Formula; Space group; Case; Functional; Remark; Result; measured
monoclinic LiBi4Nb3O14; C2/c; shear strain of +1.5% between the [001] and [010] directions; DFT-LDA; -; harmonic average of the effective mass of holes over crystal directions 1.271 m_e; -
orthorhombic Cd2Zn2SeTe3; Pmm2; -; LAK; doubtful: it includes the strain energy of another functional's geometry; ΔHf -0.64 eV atom⁻¹; -
rhombohedral MgGaSbS; R3m; -; PET-OMat-S (machine-learned potential); -; V/N 26.9 A^3/atom; -
TaNbPd3; P4mm; -; PET-OMat-S (machine-learned potential); -; ΔHf -0.38 eV atom⁻¹; -
rock-salt HfN; Fm-3m; +1.2% uniaxial strain along [111]; revTPSS; -; V/N 11.5 A^3/atom; unstrained HfN (Fm-3m): volume 11.53 Å³/atom (diffraction)
rhombohedral V3PO7; R3m; 120° spin configuration; LDA+U; -; "largest atomic spin magnetic moment 1.421 μB; E − E(FM start) 38.85 meV per V atom"; -
tetragonal YGaSnSi; P4/mmm; -; HISS+SOC; -; computed bandgap 0.00 eV; -
tetragonal PtS; P42/m; (100) biaxial strain, ε∥ = +2%, ε⊥ = 0; r2SCAN meta-GGA; -; direction-averaged in-plane stress σip (positive for tension) 6.518 GPa; -
trigonal Ir2Rh3Ag; P3m1; -; PET-OMat-S (machine-learned potential); -; "single-crystal elastic constant C44 52.10 GPa; Hill-averaged Poisson ratio 0.329; longitudinal wave velocity of the polycrystalline aggregate 4.731 km/s; shear sound speed (polycrystalline) 2.389 km/s; Debye characteristic temperature from elastic data 324.8 K"; -
Ge3TeSSe4; P3m1; -; r2SCAN meta-GGA; -; "optical reflectivity at a wavelength of 589 nm 30.33 %; RI at 589 nm 2.979; extinction coefficient at 589 nm 1.128; RI at 193 nm 1.690; extinction coefficient at 193 nm 2.853"; -
CTe2; Ibam; -; PET-OMAD-S+D3(BJ) (machine-learned potential); doubtful: it relaxed to a cell whose proportions differ from the given one's by over 8%; V/N 25.7 A^3/atom; -
cubic SrTiO3; Pm-3m; -; HSE06 hybrid DFT; -; computed bandgap 3.33 eV; band gap 3.2 eV (cubic perovskite)
Hf3Zr2MnGaSb2; Amm2; spins alternating (001) planes; HSE06 hybrid DFT; -; "density of states N(E) averaged over approximately EF ± 0.4 eV 0.346 states/eV per atom; largest atomic spin magnetic moment 4.469 μB; total energy relative to the ferromagnetically initialized calculation -8.60 meV per Mn atom"; -
pyrite-type PdSe2; -; pressurized to 2 GPa; MACE-MPA-0 (machine-learned potential); -; V/N 19.9 A^3/atom; PdSe2 (Pbca) at ambient pressure: volume 21.20 Å³/atom (diffraction)
Hf3TiC2S2; P-6m2; -; GGA-PBEsol; -; ΔHf -1.41 eV atom⁻¹; -
orthorhombic Cr2B3; Cmcm; -; r2SCAN+rVV10; -; V/N 7.7 A^3/atom; volume 8.10 Å³/atom (diffraction)